HSE06 run on monoclinic ordered Cs1.5Rb0.5PbSn (C2) finished: calculated minimum direct band gap = 1.30 eV
r2SCAN+U run on orthorhombic Ca2VO4 (Cmce) finished: calculated minimum direct band gap = 0.21 eV
HSE06+D3 run on tetragonal ZnGa(CN2)N (P-42_1m) finished: calculated minimum direct band gap = 3.41 eV, calculated density = 4.34 g cm⁻³
HSE06 run on monoclinic TlPb2O2I (P2_1/m) finished: calculated minimum direct band gap = 3.17 eV
r2SCAN+rVV10 run on rhombohedral Sr3As4O12Cl2 (R-3) finished: calculated minimum direct band gap = 4.60 eV
HSE06 run on tetragonal iron orthosilicate (I-42d) finished: calculated minimum direct band gap = 2.91 eV, calculated density = 4.05 g cm⁻³, E_compound − E_competing phases = 21 meV per atom; vs experimental value: Fe2SiO4 (fayalite, Pnma): density = 4.393 g/cm³ (298 K)
r2SCANh run on Ag2ScInTe4 (I-4) finished: calculated minimum direct band gap = 2.13 eV, calculated density = 5.40 g cm⁻³, E_compound − E_competing phases = 79 meV per atom
HSE06 run on orthorhombic cesium strontium iodide (Cmcm) finished: calculated minimum direct band gap = 4.91 eV
HSE06 run on trigonal hydrogen silsesquioxane (P321) finished: calculated minimum direct band gap = 8.58 eV
HSE06 run on Ba2ZnTeO6 (Fm-3m) finished: calculated minimum direct band gap = 2.71 eV, calculated fundamental gap including spin–orbit effects = 2.71 eV; vs experimental value: Ba2ZnTeO6 (12-layer polytype, R-3m): band gap = 3.52 eV (powder, UV-visible absorption)
HSE06 run on rhombohedral CoAuS2 (R-3m) finished: calculated minimum direct band gap = 2.70 eV
r²SCAN run on orthorhombic CuIn2GeO6 (Pmmn) finished: calculated minimum direct band gap = 0.88 eV
HSE06 run on chalcopyrite MgSiAs2 (I-42d) finished: calculated minimum direct band gap = 1.78 eV; vs experimental value: band gap = 1.83 eV
r2SCAN+rVV10 run on Zn3HfS5 (Pnma), no spin finished: calculated minimum direct band gap = 1.55 eV
HSE06 run on LiInTe2 (Pna21) finished: calculated minimum direct band gap = 2.35 eV; vs experimental value: LiInTe2 (chalcopyrite, I-42d): band gap = 1.46 eV
r2SCAN+rVV10 run on monoclinic BiAuHfTe4 (Cm) finished: calculated minimum direct band gap = 0.82 eV